crystal; space group; system; method; mean atomic volume [A^3/atom]; experimental value
BaAl2SnO6; P4/mmm; at 4 GPa; PBEsol; 10; -
cubic SrTiO3; Pm-3m; +1.5% biaxial strain in the (001) plane; r2SCAN+D3(BJ); 12; unstrained SrTiO3 (Pm-3m): volume = 11.85 Å³/atom (diffraction)
PX-phase PbTiO₃; -; +0.75% biaxial strain in the (001) plane; PET-MAD-S 1.6 (machine-learned potential); 15; unstrained PbTiO3 (I4/m): volume = 14.65 Å³/atom (293 K, diffraction)
ScTaPd₂Pb₂; R3m; -; PET-OMat-S (machine-learned potential); 22; -
rhombohedral graphite (C); R3̄m; -; r2SCAN+rVV10; 9; volume = 8.74 Å³/atom (diffraction)
Zr4CN3; Pm-3m; -; PET-MAD-S 1.6 (machine-learned potential); 12; -
ilmenite-type MgGeO3; R-3; -; PBE; 10; volume = 9.67 Å³/atom (diffraction)
Ni; Im-3m; -; PBE; 11; Ni (Fm-3m): volume = 10.94 Å³/atom (diffraction)